Compound; Space group; System; Functional; Remark; Result; lab value
rocksalt TiN; -; -; PBEsol; -; "DOS near EF (about ±0.2 eV) 0.401 states/eV per atom; average band velocity magnitude at EF 7.362 10⁵ m/s; Drude ħω_p (rms average over x, y and z) 7.923 eV; directionally averaged resistivity–mean free path product 5.941 10⁻¹⁶ Ω m²"; plasma energy = 7 eV
alpha-Ti; P63/mmc; -; PBE; -; "DOS near EF (about ±0.2 eV) 1.052 states/eV per atom; average band velocity magnitude at EF 2.776 10⁵ m/s; Drude ħω_p (rms average over x, y and z) 3.937 eV; ħω_p,ab 3.895 eV; c-axis Drude plasma frequency 4.019 eV; directionally averaged resistivity–mean free path product 11.44 10⁻¹⁶ Ω m²"; plasma energy = 2.52 eV (Drude fit by eye to infrared optical constants)
hexagonal N4 Nb1 Ti1 Zr2; P6̄m2; lattice fixed to that of HfZr₂NbN₄; LDA; -; DOS near EF (about ±0.2 eV) 0.423 states/eV per atom; -
Nb₂SnC MAX phase; -; -; AM05; -; DOS near EF (about ±0.2 eV) 0.442 states/eV per atom; -
MoTiN2; R3m; -; PBEsol; -; "DOS near EF (about ±0.2 eV) 0.538 states/eV per atom; average band velocity magnitude at EF 2.276 10⁵ m/s; second-order elastic constant C11 212.9 GPa; second-order elastic constant C12 209.8 GPa; second-order elastic constant C13 250.5 GPa; second-order elastic constant C33 403.1 GPa"; -
AuCu3-type ScPd₃; -; -; PBE; -; "DOS near EF (about ±0.2 eV) 0.679 states/eV per atom; average band velocity magnitude at EF 3.613 10⁵ m/s"; -
hexagonal Be; P6₃/mmc; -0.75% equibiaxial strain in (101̄0); PBE; -; "DOS near EF (about ±0.2 eV) 0.060 states/eV per atom; Drude ħω_p (rms average over x, y and z) 5.736 eV; directionally averaged resistivity–mean free path product 18.96 10⁻¹⁶ Ω m²; strain energy Es 1.030 meV per atom; mean in-plane stress σ∥ (positive = tensile) -2.618 GPa"; -
rocksalt ZrN; Fm3̄m; (001) biaxial strain, ε∥ = -3%, ε⊥ = 0; r2SCAN; -; "DOS near EF (about ±0.2 eV) 0.303 states/eV per atom; average band velocity magnitude at EF 10.81 10⁵ m/s; Drude ħω_p (rms average over x, y and z) 9.356 eV; ħω_p,ab 9.470 eV; c-axis Drude plasma frequency 9.124 eV; directionally averaged resistivity–mean free path product 6.389 10⁻¹⁶ Ω m²"; ZrN (Fm-3m): plasma energy = 7.35 eV (film, 295 K, Drude-Lorentz fit to published optical spectra), plasma energy = 7.66 eV (film, 295 K, Drude-Lorentz fit to published optical spectra), plasma energy = 8.07 eV (at room temperature, by spectroscopic ellipsometry, on an epitaxial film)
hexagonal Ag1 Cu2 Sn1; P6̄m2; -; rev-vdW-DF2; -; "DOS near EF (about ±0.2 eV) 0.424 states/eV per atom; average band velocity magnitude at EF 9.168 10⁵ m/s"; -
CuAu3; Pm-3m; on the lattice of LiAu3; LDA; doubtful; DOS near EF (about ±0.2 eV) 0.315 states/eV per atom; -
rocksalt NbC; -; -1.6% equibiaxial strain in (001); PBEsol; -; "DOS near EF (about ±0.2 eV) 0.350 states/eV per atom; average band velocity magnitude at EF 8.333 10⁵ m/s; Drude ħω_p (rms average over x, y and z) 7.716 eV; ħω_p,ab 7.767 eV; c-axis Drude plasma frequency 7.614 eV; directionally averaged resistivity–mean free path product 6.977 10⁻¹⁶ Ω m²"; -
trigonal Cu1 Pt2; P3̄m1; -; PBE; -; "DOS near EF (about ±0.2 eV) 0.978 states/eV per atom; average band velocity magnitude at EF 4.630 10⁵ m/s"; -
HfWN2; P-6m2; -; r2SCAN; -; "DOS near EF (about ±0.2 eV) 0.113 states/eV per atom; arithmetic mean of the Voigt and Reuss shear moduli 209.0 GPa; Young's modulus (Voigt–Reuss–Hill average) 513.4 GPa; second-order elastic constant C11 604.8 GPa; second-order elastic constant C12 183.1 GPa; second-order elastic constant C13 156.0 GPa"; -
CsCl-type YZn; -; -2% equibiaxial strain in (001); PBE; -; "DOS near EF (about ±0.2 eV) 1.121 states/eV per atom; average band velocity magnitude at EF 2.856 10⁵ m/s; strain energy Es 5.293 meV per atom; mean in-plane stress σ∥ (positive = tensile) -1.907 GPa"; -
4H-Ag; P63/mmc; -; PBEsol; -; "DOS near EF (about ±0.2 eV) 0.270 states/eV per atom; average band velocity magnitude at EF 13.63 10⁵ m/s; Drude ħω_p (rms average over x, y and z) 9.005 eV; ħω_p,ab 8.999 eV; c-axis Drude plasma frequency 9.015 eV; directionally averaged resistivity–mean free path product 8.453 10⁻¹⁶ Ω m²"; "Ag (Fm-3m): plasma energy = 9.01 eV, plasma energy = 8.88 eV (Drude fit to reflectance); Ag (phase not stated): plasma energy = 9.01 eV (Drude fit to measurements, epsilon infinity taken as 1)"
D019 Ti3Sn; P63/mmc; -; LDA; -; DOS near EF (about ±0.2 eV) 1.018 states/eV per atom; -
tetragonal Na1 Sb1 Zn1; P4/nmm; (001) biaxial strain, ε∥ = +2%, ε⊥ = 0; LDA; -; DOS near EF (about ±0.2 eV) 0.106 states/eV per atom; -
hexagonal close-packed La; -; -; r2SCAN; doubtful; "DOS near EF (about ±0.2 eV) 1.779 states/eV per atom; average band velocity magnitude at EF 3.060 10⁵ m/s"; -
tetragonal Ge2 Pd2 Sr1; I4/mmm; -; LDA; -; DOS near EF (about ±0.2 eV) 0.556 states/eV per atom; -
hcp Lu; -; +1% equibiaxial strain in (0001); revPBE; -; "DOS near EF (about ±0.2 eV) 1.616 states/eV per atom; average band velocity magnitude at EF 3.124 10⁵ m/s"; -
orthorhombic ordered Zr₀.₇₅Ti₀.₂₅N; Cmmm; -; PBEsol; -; DOS near EF (about ±0.2 eV) 0.386 states/eV per atom; -
AlB2-type MgB2; P6/mmm; -; PBE; -; "DOS near EF (about ±0.2 eV) 0.234 states/eV per atom; average band velocity magnitude at EF 8.304 10⁵ m/s"; -
hexagonal Cu2 Na1; P6/mmm; -; PBEsol; -; "DOS near EF (about ±0.2 eV) 0.274 states/eV per atom; average band velocity magnitude at EF 10.04 10⁵ m/s; second-order elastic constant C11 98.67 GPa; second-order elastic constant C12 52.96 GPa; second-order elastic constant C13 32.72 GPa; second-order elastic constant C33 13.89 GPa"; -
cubic Ni2 Pt1 Ti1; Fm3̄m; -; RPBE; -; "DOS near EF (about ±0.2 eV) 0.774 states/eV per atom; average band velocity magnitude at EF 2.597 10⁵ m/s"; -